First-principles data

NiAl$_3$ (Cmmm) was studied in EAM (force field) (remark: doubtful: it relaxed to a cell whose proportions differ from the given one's by over 8%), where its volume equals 15.3 Å³ per atom.

Sc$_2$InGaO$_6$ (R3) (+0.5% equibiaxial strain in (0001)) was studied in MACE-MPA-0 (machine-learned potential), where its volume equals 11.9 Å³ per atom.

Within SevenNet-l3i5 (machine-learned potential), Ga$_3$AlN$_4$ (Cm) (-2% equibiaxial strain in (010)) is found to have a volume of 11.2 Å³ per atom.

Na2NiCl4 (I41/amd) (spins alternating (001) planes) was studied in DFT-PBEsol, where its volume equals 22.6 Å³ per atom.

Ga5AlAs6 (Cm) was studied in DFT-r2SCAN, where its volume equals 22.8 Å³ per atom.

As measured, unstrained PbCl2 (Pnma) has a volume of 25.91 Å³/atom (diffraction). Within PET-OMat-S (machine-learned potential), orthorhombic PbCl$_2$ (+1.2% equibiaxial strain in (010)) is found to have a volume of 28.6 Å³ per atom.

Within DFT-PBE, Pd2NiSb (Pmma) is found to have a volume of 15.5 Å³ per atom.

Ag$_2$Nb$_3$S$_6$Te (Amm2) (-3% equibiaxial strain in (001)) was studied in DFT-PBEsol, where its volume equals 18.1 Å³ per atom.

LuGaAlN$_3$ (Imm2) was studied in MACE-MPA-0 (machine-learned potential), where its volume equals 10.6 Å³ per atom.

In the lab, BaTiO3 (Pm-3m) shows a volume of 13.14 Å³/atom (298 K, diffraction). Within DFT-PBE, cubic perovskite BaTiO$_3$ is found to have a volume of 13.0 Å³ per atom.

LiZn$_4$PBi$_2$ (P4/mmm) (at p = 3 GPa) was studied in PET-MAD-S 1.6 (machine-learned potential), where its volume equals 25.1 Å³ per atom.

Pb$_2$ZrTiO$_6$ (Pmm2) (initial symmetry Pm) was studied in DFT-PBEsol, where its volume equals 13.6 Å³ per atom.

Sn$_4$S$_5$Te$_3$ (Cm) (-1.5% equibiaxial strain in (100)) was studied in PBE+D3(BJ), where its volume equals 25.5 Å³ per atom.

TiRu$_3$Al$_6$ (Amm2) was studied in PET-MAD-S 1.6 (machine-learned potential), where its volume equals 14.1 Å³ per atom.

As measured, unstrained NiO (Fm-3m) has a volume of 9.11 Å³/atom (diffraction). Within PET-OMat-S (machine-learned potential), NiO (R-3m) (+1% [11-20] uniaxial strain) is found to have a volume of 9.5 Å³ per atom.

K$_4$Bi$_3$ (Cmcm) was studied in DFT-PBE, where its volume equals 44.5 Å³ per atom.